β-iron monoboride, (001) in-plane biaxial strain of -1.2%; SevenNet-l3i5 (machine-learned potential); mean atomic volume 7.9 Å³/atom [lab value: unstrained FeB (Pnma): volume = 8.23 Å³/atom (300 K, diffraction)]
HfC (hafnium monocarbide) [P6₃mc, #186]; DFT-PBEsol; mean atomic volume 14.2 Å³/atom
TiRuO₄ [P4̄2₁m, #113], +1% uniaxial strain parallel to [001]; DFT-r2SCAN; mean atomic volume 10.5 Å³/atom
ordered Si₀.₅Ge₀.₅ [R3̄m, #166], +1% uniaxial strain parallel to [112̄0]; DFT-PBEsol; mean atomic volume 21.6 Å³/atom
ordered CdSe₀.₄Te₀.₆ [I4̄m2, #119]; bond-order (force field); mean atomic volume 31.3 Å³/atom
GaVC2 [P63mc]; DFT-PBEsol; mean atomic volume 11.8 Å³/atom
cubic perovskite CaNbO₃; DFT-PBEsol; mean atomic volume 12.6 Å³/atom
α-Ga₄GeO₈; PET-OMat-S+D3(BJ) (machine-learned potential); mean atomic volume 11.1 Å³/atom [lab value: volume = 10.84 Å³/atom (diffraction)]
Na₄MnN₂S [P4/mmm, #123], P = 3 GPa; SevenNet-l3i5 (machine-learned potential); mean atomic volume 14.7 Å³/atom
ZnO [P42/mnm]; MACE-MPA-0 (machine-learned potential); mean atomic volume 13.0 Å³/atom [lab value: ZnO (P63mc): volume = 11.90 Å³/atom (293 K, diffraction)]
trigonal elemental selenium, +1% uniaxial strain parallel to [0001]; optB88-vdW; mean atomic volume 26.2 Å³/atom [lab value: unstrained Se (P3221): volume = 27.10 Å³/atom (diffraction)]
TaNbO₅ [C2/m, #12], P = 6 GPa; DFT-PBEsol; mean atomic volume 13.4 Å³/atom